Simulation summary

When AuNi2Sn (Fm-3m, #225) is calculated with r²SCAN+rVV10, the volume per atom is 14.3 A^3/atom.
We ran DFT (PBE) on fluorite-type PtSn2 (-2.4% biaxial strain in the (001) plane, other dimensions held) (remark: without LO-TO splitting) and found that its highest optical phonon frequency at Γ is 152 1/cm.
When unstrained Ti4AlN3 (P63/mmc) is measured, the volume is 11.33 Å³/atom (diffraction). We ran DFT (PBEsol) on Ti4AlN3 (P63/mmc) (+1.6% biaxial strain in the (0001) plane) and found that its volume per atom is 11.3 A^3/atom.
When Sr2TiSnO6 (P4/mmm, #123) is calculated with DFT (PBE) (remark: doubtful: it includes the strain energy of another functional's geometry), the E_form is -2.63 eV atom⁻¹.
When BaCaZr2O6 (P4/mmm, #123) (on the lattice of BaSrZr2O6) is calculated with r2SCAN meta-GGA, the C33 is 316.0 GPa, the C44 is 60.98 GPa, the Hill-averaged Poisson ratio is 0.271, the polycrystalline longitudinal sound velocity is 7.192 km s⁻¹, the polycrystalline shear wave velocity is 4.029 km s⁻¹ and the Debye temperature derived from elastic moduli is 546.3 K.
When TaMoN2 (P-6m2, #187) is calculated with DFT (PBE), the density of states within about 0.2 eV of the Fermi energy is 0.447 states/eV per atom and the ⟨vF⟩ is 4.833 10⁵ m/s.
We ran SevenNet-0 (machine-learned potential) on BaPbZr2O6 (Pmm2, #25) and found that its G_Hill is 62.41 GPa and its VRH Young's modulus is 161.0 GPa.
When a freestanding sheet of molybdenum sulfide selenide is calculated with HSEsol, the computed band gap is 2.24 eV.
When FePd3Cu3Al (P-4m2, #115) (+2.4% biaxial strain in the (001) plane) is calculated with DFT (PBEsol), the volume per atom is 13.2 A^3/atom.
We ran PET-MAD-S 1.6 (machine-learned potential) on Zr2NbCN2 (Immm, #71) and found that its B0 is 221 GPa.
We ran HSE06@PBE on a freestanding sheet of WMoTe4 and found that its ionization energy is 4.86 eV.
When Ga3AlP3As (Cm, #8) (+1% biaxial strain in the (001) plane) is calculated with GFN1-xTB (tight binding), the strain energy per atom is 1.595 meV per atom and the ⟨σ∥⟩ (tension positive) is 1.139 GPa.
When Ru2FePb (Fm-3m) is calculated with AM05, the volume per atom is 15.0 A^3/atom.
When Ta3NbCo8 (P3m1) is calculated with DFT (PBEsol), the density of states within about 0.4 eV of the Fermi energy is 1.441 states/eV per atom, the spin polarization ratio near the Fermi energy is -1.37 % and the largest on-site spin moment is 0.073 μB.
We ran DFT-LDA on In2SeS (Pmn2_1, #31) and found that its electron band mass is 0.30 m₀.
When tantalum disilicide (P6/mmm, #191) is calculated with DFT-LDA, the electronic density of states at the Fermi level N(EF) is 0.409 states/eV per atom and the ⟨vF⟩ is 8.801 10⁵ m/s.
We ran HSE06@PBE on a sheet of MoWS4 and found that its computed band gap is 2.43 eV.
When WNi (P4/mmm, #123) (+1.6% biaxial strain in the (001) plane) is calculated with DFT (PBEsol), the computed band gap is 0.00 eV.
We ran DFT (PBE) on PbHfTa2Se8 (Cm, #8) and found that its computed direct band gap is 0.828 eV.
When InAlSb2 (P3m1) is calculated with PET-OMAD-S (machine-learned potential), the volume per atom is 31.8 A^3/atom.
When CoNi3Si4 (Pm, #6) (at 8 GPa) is calculated with DFT (PBE), the density of states within about 0.2 eV of the Fermi energy is 0.284 states/eV per atom.
We ran DFT (PBEsol) on Y2CdSe4 (P-6m2, #187) (at 1.5 GPa) and found that its enthalpy with the P3m1 phase taken as zero is -65.92 meV per atom.
Measurements on Sb2S3 (Pnma) find a smallest direct gap of 1.72 eV (single crystal, optical absorption). We ran GW (G0W0 from PBE) on antimony trisulfide (R-3m, #166) and found that its computed direct band gap is 0.404 eV.
We ran SevenNet-0 (machine-learned potential) on BaSrNb2O6 (P4/mmm, #123) and found that its lowest zone-centre optic mode frequency (negative when imaginary) is 56.25 1/cm.